Calculated properties

Calculations on Pt5CoSi2Ge (Pm, no. 6) (+2% biaxial strain in the (001) plane, other dimensions held) with MACE-MPA-0 (machine-learned potential) yield a strain energy Es of 13.60 meV atom⁻¹ and a mean in-plane stress σ∥ (positive = tensile) of 7.006 GPa.
With PET-OMat-S (machine-learned potential), we obtain for Fe2CoPd (Cmmm, no. 65) an atomic volume of 12.7 Å3/atom.
With LDA, we obtain for NaAlSSe (R3m, no. 160) a density of 2.740 g cm⁻³, an average nearest-neighbour interatomic distance of 2.316 Å, an a-axis lattice constant of 3.941 Å, a cell length c of 21.76 Å and an average of the 4 shortest interatomic distances from the Na site of 2.648 Å.
Calculations on Ta5W3 (Im-3m, no. 229) with EAM (force field) yield an atomic volume of 17.0 Å3/atom.
Calculations on InAlPAs (Pmm2) with PBE0@PBE yield a calculated direct band gap of 2.189 eV.
Calculations on SiO2 (P1, no. 1) (-3.6% biaxial strain in the (001) plane, other dimensions held) with Vashishta (force field) yield a strain energy Es of 8.641 meV atom⁻¹ and a mean in-plane stress σ∥ (positive = tensile) of -2.427 GPa.
Calculations on PbSiS4 (I-4, no. 82) (at 3 GPa) with PBEsol yield a volume change of -12.55 %.
With PBE, we obtain for IrPdNi2Si4 (Pm, no. 6) (+2% biaxial strain in the (010) plane, other dimensions held) a calculated band-gap energy of 0.00 eV.
Calculations on Pb3Ge2Si (P3m1, no. 156) (at 1.5 GPa) with PBE yield an a-axis lattice constant of 4.460 Å, a cell length c of 10.95 Å, a density of 6.999 g cm⁻³, an average nearest-neighbour interatomic distance of 2.722 Å, a shortest Ge–X distance (X in the first shell) of 2.741 Å and a largest Ge–ligand distance in the first coordination shell of 2.758 Å.
With PBE, we obtain for PtCoNi6 (P4/mmm, no. 123) (remark: doubtful: it includes the strain energy of another functional's geometry) a formation energy per atom of -0.01 eV atom⁻¹.
Calculations on HfZr6TiN8 (P2/m) with PET-OMat-S (machine-learned potential) yield a formation energy per atom of -1.80 eV atom⁻¹.
Calculations on Sn3Ge4SeTe6 (Cm) (-3% biaxial strain in the (001) plane) with PBEsol yield a strain energy Es of 8.193 meV atom⁻¹ and a mean in-plane stress σ∥ (positive = tensile) of -1.711 GPa.
Experiment gives Ga1.5Al0.5O3 (alloy, monoclinic beta, C2/m) a band gap of 5.15 eV (film, XPS energy loss onset). Calculations on ordered Ga1.5Al0.5O3 (Cm, no. 8) (at 12 GPa) with PBE0@PBE yield a calculated direct band gap of 5.753 eV.
Calculations on SnC3 (P-4m2, no. 115) with PBE yield a Debye characteristic temperature from elastic data of 682.0 K.
As measured, LiGaO2 (Pna21) has a volume of 10.75 Å³/atom (diffraction). With SevenNet-0 (machine-learned potential), we obtain for α-LiGaO2 an atomic volume of 9.2 Å3/atom.
When Pd (Fm-3m) at ambient pressure is measured, the volume is 14.71 Å³/atom (diffraction). Calculations on Pd (Fm-3m) (at 20 GPa) with GFN1-xTB (tight binding) yield an atomic volume of 14.3 Å3/atom.